Simulation summary

AgPd in No. 187, (11-20) face, 7.0 Å thick film by HSE06 -> theoretical VBM–CBM gap 0.00 eV
RhRu4Ti5 in No. 123, (1 1 0) face, 4.3 Å thick film by PBEsol -> surface formation energy 2.47 J m-2
WTa2ZrC4 in No. 119, neutral W monovacancy, 32-atom host supercell by HSE06 -> electronic DOS in a window of about ±0.4 eV centered on the Fermi energy 0.242 states/eV per atom
Au6RuHf2 in No. 12, (0 0 1) face, 12.4 Å thick film by r²SCAN -> surface formation energy 1.48 J m-2
VWO4 in No. 31 by PBEsol (remark: doubtful) -> lowest zone-centre optic mode frequency (negative when imaginary) 104.0 cm-1
CrZnLa2O6 in No. 148, (11-20) face, 5.5 Å thick film by PBEsol -> E_vac − E_VBM 3.97 eV
Mg2HgZnSe4 in I-4 by PET-OMat-S (machine-learned potential) -> bulk modulus B0 47 GPa
SrVO3 in P21/m, (010) surface, 4.0 Å film by r2SCAN+D3(BJ)-ATM -> surface formation energy 0.76 J m-2
L12 Co3Ti in No. 221 by r²SCAN (remark: doubtful) -> volume 11.5 Å³ per atom [expt.: volume 11.80 Å³/atom (diffraction)]
Zn2GeSi2O8 in No. 12, neutral O monovacancy (next to 3 Si and 1 Zn), 39-atom host supercell by SOGGA11-X -> theoretical largest energy gap near the Fermi level 5.120 eV, theoretical gap between the highest occupied and lowest unoccupied levels 5.120 eV
ZnNb4Si in No. 124, In replacing Si, 1 of 4 replaced by HSE06 -> ΔE_sub 3.36 eV
Ga7PAs2Sb4 in Imm2 by PBEsol -> theoretical gap between the highest occupied and lowest unoccupied levels 0.044 eV
Ag2HgGeSe4 in I-42m by PBEsol -> polycrystalline shear modulus in the Voigt-Reuss-Hill approximation 14.59 GPa, modulus of elasticity (Hill average) 40.29 GPa, elastic modulus C11 67.34 GPa, elastic modulus C12 50.10 GPa, elastic modulus C13 51.00 GPa, elastic modulus C33 67.80 GPa
MnCa2Br6, neutral Ca monovacancy in a sheet, 27-atom host supercell by HSE06 -> theoretical largest energy gap near the Fermi level 2.326 eV, theoretical gap between the highest occupied and lowest unoccupied levels 1.395 eV, total magnetic moment per cell 13 μ_B, largest atomic spin magnetic moment 4.614 μ_B
IrLaSbO in No. 129 by LDA -> theoretical VBM–CBM gap 0.00 eV
ZnCaAsCl in No. 166, two-dimensional crystal, 1 monolayer by r2SCAN+D3(BJ) -> E_vac − E_VBM 5.07 eV
ordered InP0.25As0.75 in No. 17, Si replacing As (site 3 of 3), 1 of 12 replaced by PBEsol (remark: doubtful) -> total magnetic moment per cell 0.184 μ_B, largest atomic spin magnetic moment 0.042 μ_B
LaS2 in Pnma, (100) surface, 8.0 Å film by HSE06 -> surface formation energy 0.54 J m-2
ordered CaAuP0.5Sb0.5 in No. 156, Bi replacing Sb, 1 of 9 replaced by PBEsol (remark: doubtful) -> electronic DOS in a window of about ±0.4 eV centered on the Fermi energy 0.223 states/eV per atom
Cu5Co2 in No. 12 by PBEsol -> bulk modulus B0 184 GPa
Ir3Sc4 in No. 166 by r²SCAN -> volume 18.6 Å³ per atom
Pd7Pt5 in No. 8, neutral Pt monovacancy (site 1 of 5), 36-atom host supercell by HSEsol -> electronic DOS in a window of about ±0.4 eV centered on the Fermi energy 1.159 states/eV per atom
ordered InAs0.6Sb0.4 in No. 12, neutral H at an interstitial site, 30-atom simulation cell, with respect to the elemental phases by LDA (remark: doubtful: it includes the strain energy of another functional's geometry) -> formation enthalpy 0.01 eV
LaVNiP2 in I-4m2 by r2SCAN+rVV10 (remark: doubtful: it includes the strain energy of another functional's geometry) -> formation energy from the elements -1.13 eV per atom